compound; space group; system; method; remark; result; experiment
V2MgO6; C2/m, monoclinic; oxygen-site selenium (5-fold site), 1 out of 36; HSE06; -; "calculated largest spacing between adjacent energy levels near the Fermi level 2.710 eV; calculated ε(lowest unoccupied) − ε(highest occupied) 2.710 eV"; -
LiNbO3-type SnZnO3; R3c, rhombohedral; tin-site germanium, 1 out of 8; HSE06; -; "calculated largest spacing between adjacent energy levels near the Fermi level 3.085 eV; calculated ε(lowest unoccupied) − ε(highest occupied) 3.085 eV"; undoped SnZnO3 (R3c): band gap 3.4 eV
Sr2ZrPbO6; P21/c; -; r2SCANh; -; "calculated largest spacing between adjacent energy levels near the Fermi level 3.739 eV; calculated ε(lowest unoccupied) − ε(highest occupied) 3.739 eV"; -
SiTeI; C2/m, monoclinic; tellurium-site selenium, x_Se = 16.7%; HSE06+D3(BJ); doubtful: differences from other cells or methods may come from unequal k-meshes, smearings or other settings; "calculated largest spacing between adjacent energy levels near the Fermi level 1.764 eV; calculated ε(lowest unoccupied) − ε(highest occupied) 1.764 eV"; -
SnTiZr2S8; P2/m, monoclinic; -; PBEsol0; -; "calculated largest spacing between adjacent energy levels near the Fermi level 1.148 eV; calculated ε(lowest unoccupied) − ε(highest occupied) 1.148 eV"; -
ordered InGaS1.5Se1.5; C2, monoclinic; neutral antisite indium on the gallium sublattice, supercell size: 30 atoms; HISS; -; "calculated largest spacing between adjacent energy levels near the Fermi level 1.016 eV; calculated ε(lowest unoccupied) − ε(highest occupied) 1.016 eV"; -
YOCl; R-3m; S substituting for Cl, 1 in 8; r2SCAN+D3(BJ)-ATM; -; "calculated largest spacing between adjacent energy levels near the Fermi level 3.264 eV; calculated ε(lowest unoccupied) − ε(highest occupied) 0.636 eV"; -
SrCaU2O8; P2/m; neutral O vacancy (site 3 of 4), 24-atom cell; HSE06; -; "calculated largest spacing between adjacent energy levels near the Fermi level 1.483 eV; calculated ε(lowest unoccupied) − ε(highest occupied) 0.550 eV; total spin magnetic moment of the cell 2 μ_B; largest on-site spin moment 0.801 μ_B"; -
Nb3Sb2Te5; I-43m, cubic; tellurium-site sulfur (4-fold site), 1 out of 20; DD-RSH-CAM; -; "calculated largest spacing between adjacent energy levels near the Fermi level 1.106 eV; calculated ε(lowest unoccupied) − ε(highest occupied) 1.106 eV"; -
Mg2YBiO6; R3; neutral Y vacancy, 40-atom cell; r2SCAN+D3(BJ)-ATM; -; "calculated largest spacing between adjacent energy levels near the Fermi level 0.909 eV; calculated ε(lowest unoccupied) − ε(highest occupied) 0.776 eV"; -
Ba2AgO6I; R-3; neutral Ba vacancy, 40-atom cell; DD-RSH-CAM; doubtful: the moment doesn't fit the electron count, so bands are partly filled on this k-mesh; "calculated largest spacing between adjacent energy levels near the Fermi level 1.955 eV; calculated ε(lowest unoccupied) − ε(highest occupied) 0.000 eV; total spin magnetic moment of the cell 0.750 μ_B; largest on-site spin moment 0.174 μ_B"; -
Zn3Hg6TeS5Se3; P1, triclinic; intermediate pair; PBEsol0; -; "calculated largest spacing between adjacent energy levels near the Fermi level 1.097 eV; calculated ε(lowest unoccupied) − ε(highest occupied) 1.097 eV"; -
AlIn2PAs2; P3m1, trigonal; -; TPSSh; -; "calculated largest spacing between adjacent energy levels near the Fermi level 1.123 eV; calculated ε(lowest unoccupied) − ε(highest occupied) 1.123 eV"; -
Bi2Sr3Se6; R-3m, rhombohedral; neutral selenium monovacancy (next to 6 Sr), supercell size: 33 atoms; HSE06+D3(BJ); doubtful: the moment doesn't fit the electron count, so bands are partly filled on this k-mesh; "calculated largest spacing between adjacent energy levels near the Fermi level 0.440 eV; calculated ε(lowest unoccupied) − ε(highest occupied) 0.000 eV; total spin magnetic moment of the cell 0.999 μ_B; largest on-site spin moment 0.034 μ_B"; -
PbSe2; Pa-3, cubic; -; HSE06; -; "calculated largest spacing between adjacent energy levels near the Fermi level 1.006 eV; calculated ε(lowest unoccupied) − ε(highest occupied) 1.006 eV"; -
montroydite (HgO); Pnma; -; HSE06+D3(BJ); -; "calculated largest spacing between adjacent energy levels near the Fermi level 2.446 eV; calculated ε(lowest unoccupied) − ε(highest occupied) 2.446 eV"; band gap 2.19 eV (powder, photoconductivity)
ordered In0.4Ga0.2Al0.4N; I-4m2, tetragonal; neutral antisite gallium on the aluminum sublattice, supercell size: 50 atoms; r2SCAN+D4; -; "calculated largest spacing between adjacent energy levels near the Fermi level 1.354 eV; calculated ε(lowest unoccupied) − ε(highest occupied) 1.354 eV"; -
La2CaSe4; I-42d, tetragonal; selenium-site iodine, 1 out of 16; HSE06; -; "calculated largest spacing between adjacent energy levels near the Fermi level 2.549 eV; calculated ε(lowest unoccupied) − ε(highest occupied) 0.000 eV"; -
ICl; Cmcm, orthorhombic; -; rVV10; -; "calculated largest spacing between adjacent energy levels near the Fermi level 1.034 eV; calculated ε(lowest unoccupied) − ε(highest occupied) 1.034 eV"; -
beta-Ge3N4; -; germanium-site nickel, 1 out of 18; DD-RSH-CAM; doubtful; calculated largest spacing between adjacent energy levels near the Fermi level 2.414 eV; -
ScLuY2O6; P-6m2, hexagonal; oxygen-site nitrogen (next to 3 Lu), 1 out of 18; r2SCANh; doubtful; calculated largest spacing between adjacent energy levels near the Fermi level 2.418 eV; -
ScY2N3; Cmc2_1, orthorhombic; scandium-site cadmium, x_Cd = 16.7%; HSE06; doubtful: the k-mesh, or the interpolation on it, may be too coarse; calculated largest spacing between adjacent energy levels near the Fermi level 1.854 eV; -
SnMn2ZnO6; R3, rhombohedral; neutral manganese monovacancy (site 1 of 2), supercell size: 40 atoms; GGA-PBEsol; -; "calculated largest spacing between adjacent energy levels near the Fermi level 0.260 eV; calculated ε(lowest unoccupied) − ε(highest occupied) 0.000 eV"; -
PbPdTi; F-43m, cubic; lead-site gallium, 1 out of 8; HSE06; doubtful; "calculated largest spacing between adjacent energy levels near the Fermi level 0.494 eV; total spin magnetic moment of the cell 0.250 μ_B; largest on-site spin moment 0.151 μ_B"; -